Calculated properties

Lu2Ru0.25Sn1.75O7 [Fd-3m, cubic], randomly substituted solid solution by r2SCAN -> V/N 12.3 Å³ per atom
Mn2Se3S [Pm, monoclinic] by r2SCAN+rVV10 -> V/N 20.2 Å³ per atom
RhBi3 [Cmcm, orthorhombic] by r2SCAN+rVV10 -> V/N 25.9 Å³ per atom
CoxFe1−xAl (x = 0.733) [Pm-3m, cubic], randomly substituted solid solution by r2SCAN -> V/N 11.3 Å³ per atom
Hf(Mn1−xAlx)2 (x = 0.75) [P63/mmc, hexagonal], randomly substituted solid solution by r2SCAN -> V/N 16.9 Å³ per atom
tetragonal perovskite strontium hafnate by r2SCAN -> V/N 13.7 Å³ per atom
Co2Fe0.25Ta0.75Ga [Fm-3m], random alloy by r2SCAN -> V/N 12.6 Å³ per atom
Ca2Ga0.214Al1.786O5 [Ima2, orthorhombic], randomly substituted solid solution by r2SCAN -> V/N 11.4 Å³ per atom
Ti0.75V0.25Au4 [I4/m], random alloy by r2SCAN -> V/N 17.0 Å³ per atom
La0.375Sc0.625VO4 [I41/amd], random alloy by r2SCAN -> V/N 13.0 Å³ per atom
LaYxPd1−xO3 (x = 0.5) [Pnma, orthorhombic], randomly substituted solid solution by r2SCAN -> V/N 14.2 Å³ per atom
wurtzite indium(III) arsenide [P63mc, hexagonal] by r2SCAN+rVV10 -> V/N 28.1 Å³ per atom [experiment: InAs (F-43m): volume = 27.79 Å³/atom (diffraction)]
FeSnRuO6 [P42nm, tetragonal] by r2SCAN -> V/N 11.0 Å³ per atom
Sc0.5Ti0.5Te [P63/mmc], random alloy by r2SCAN+rVV10 -> V/N 24.2 Å³ per atom
RhGa1−xMgx (x = 0.267) [Pm-3m, cubic], randomly substituted solid solution by r2SCAN -> V/N 13.7 Å³ per atom
Sc3MnGa3Ge2 [P-62m, hexagonal] by r2SCAN -> V/N 17.3 Å³ per atom